Computed values

Cs2(PF6)I (space group P312) was studied in r²SCANh, where its calculated smallest direct gap equals 5.03 eV, its mass density equals 2.73 g/cc and its formation energy ΔE_cp relative to the most competing phases equals 31 meV/atom. Within r²SCAN+rVV10, La2TeO6 (space group P21) (non-spin-polarized) is found to have a calculated smallest direct gap of 3.77 eV. In the lab, La2TeO6 (P212121) shows an optical gap of 4.3 eV (roughly, at an unstated temperature, from a diffuse-reflectance Tauc plot, on a powder). Within HSE, MgReH9 (space group R3) is found to have a calculated smallest direct gap of 6.02 eV. pyroxene NaMnGe2O6 was studied in HSE, where its calculated smallest direct gap equals 2.77 eV. Eu2PO3N (space group C2/m) was studied in r²SCAN+rVV10, where its calculated smallest direct gap equals 0.92 eV. Cs2(N3)Br (space group P4/mbm) was studied in HSE, where its calculated smallest direct gap equals 5.27 eV. Tl2SiXeF6 (space group I4/mmm) was studied in HSE, where its calculated smallest direct gap equals 5.71 eV. K2LiBi (space group P6/mmm) was studied in HSE, where its calculated smallest direct gap equals 1.06 eV. Within r²SCAN0, NaBF4 (space group I41/a) is found to have a calculated smallest direct gap of 12.08 eV, a mass density of 2.89 g/cc and a formation energy ΔE_cp relative to the most competing phases of 18 meV/atom. Experiment gives NaBF4 (phase not stated) a density of 2.47 g/cm³ (298 K, orthorhombic crystals). Within r²SCAN+rVV10, Li3GaO3 (space group Pm-3m) is found to have a calculated smallest direct gap of 2.43 eV. Within HSE, IrSeI (space group C2/m) is found to have a calculated smallest direct gap of 1.64 eV. LiFeO2 (space group P6222) was studied in r²SCAN+U, where its calculated smallest direct gap equals 3.02 eV.